First-principles data

Formula	Symmetry	Case	Functional	Result	experiment
ordered Ga₀.₅Al₀.₅As₀.₅Sb₀.₅	P3m1	-	PBE+D3(BJ)	lowest zone-center optical phonon frequency (negative if imaginary) 47.35 cm⁻¹	-
CdI2-type MgBr2	P-3m1	-	PBE+D3(BJ)	lowest zone-center optical phonon frequency (negative if imaginary) 93.35 cm⁻¹; direction-averaged optical dielectric constant 3.433; static refractive index n(0) averaged over directions 1.853	-
Pt-Pd-Cd compound PtPd₂Cd	C2/m	-	DFT-PBEsol	lowest zone-center optical phonon frequency (negative if imaginary) 91.89 cm⁻¹	-
KSrCO₃F	P6̄m2	+1.5% uniaxial strain along [0001]	PBE+D3(BJ)-ATM	lowest zone-center optical phonon frequency (negative if imaginary) 76.11 cm⁻¹; direction-averaged optical dielectric constant 2.320; static refractive index n(0) averaged over directions 1.523; birefringence Δn (ne − no) -0.119	unstrained KSrCO3F (P-6m2): size of the birefringence 0.1049 (at 1064 nm, refractive indices measured at five wavelengths)